DFT results

Crystal	Symmetry	Case	Method	Remark	Result	experiment
ZrN	Fm-3m	on the lattice of NbN	DFT (PBEsol)	without LO-TO splitting	highest optical phonon frequency at Γ 613 1/cm	-
ordered Sn₀.₇₅Ge₀.₂₅	C2/m	+1.5% strain applied along the [100] axis	DFT (PBEsol)	-	cell length a 11.55 angstrom; unit-cell parameter b 11.12 angstrom; c-axis lattice parameter 3.105 angstrom; density 7.138 g cm⁻³; mean nearest-neighbour (NN) spacing 2.824 angstrom; shortest Sn–X distance (X in the first shell) 2.844 angstrom	-
WSSe	R3m	-	GFN1-xTB (tight binding)	-	calculated smallest direct gap 2.125 eV	WSSe (alloy, P63/mmc): optical gap 1.77 eV (1 layer, micro-photoluminescence peak)
LiScCl₄	-	freestanding sheet	DFT (PBE)	-	mean nearest-neighbour (NN) spacing 2.496 angstrom; geometric thickness (center to center of the outermost atoms) 2.893 angstrom; cell length a 3.715 angstrom; unit-cell parameter b 6.466 angstrom; average nearest-neighbor distance at the 6-coordinate Sc site 2.512 angstrom	-
Mg₆S₂Se₃Te	P3m1	-	PET-MAD-S 1.6 (machine-learned potential)	-	volume 26 Å3/atom	-
ZrSSe	P3m1	-	DFT-LDA	doubtful: it includes the strain energy of another functional's geometry	formation energy from the elements -1.6 eV per atom	-
K₂MnS₂	Ibam	-1.6% strain applied along the [100] axis	DFT (PBEsol)	-	mh* (harmonic average over directions) 0.940 m_0; largest single-site spin moment (m_max) 4.056 Bohr magnetons; ΔE vs. the undeformed cell 0.606 meV/atom; σ (uniaxial, tension positive) -0.372 GPa	unstrained K2MnS2 (orthorhombic K2MnS2 type, Ibam): ordered moment 2.279 μB (single crystal, for Mn, 4 K, single-crystal neutron diffraction)
InPN₂	P3m1	-	DFT (PBE)	-	density of states within about 0.2 eV of the Fermi energy 0.231 states/eV per atom; Fermi velocity averaged over the Fermi surface 4.894 10⁵ m/s	-
cubic cadmium(II) fluoride	-	biaxial ε∥ = +1%, (111) plane	DFT (PBE)	-	volume 14 Å3/atom	unstrained CdF2 (Fm-3m): volume 13.03 Å³/atom (diffraction)
CuBiSe₂	P3m1	-	DFT (PBE)	-	volume 28 Å3/atom	-
wurtzite indium(III) nitride	-	-	DFT (PBEsol)	-	density 6.911 g cm⁻³; mean nearest-neighbour (NN) spacing 2.156 angstrom; cell length a 3.537 angstrom; c-axis lattice parameter 5.714 angstrom; average nearest-neighbor distance at the 4-coordinate In site 2.158 angstrom	density 6.78 g/cm³ (wurtzite), a = 3.548 Å (wurtzite, 298 K)
K2NiF4-type distrontium stannate	I4/mmm	-	DFT (PBE)	-	density 5.520 g cm⁻³; mean nearest-neighbour (NN) spacing 2.166 angstrom; cell length a 4.118 angstrom; c-axis lattice parameter 12.70 angstrom; average nearest-neighbor distance at the 9-coordinate Sr site 2.798 angstrom	a = 4.037, c = 12.53 Å (K2MgF4 type)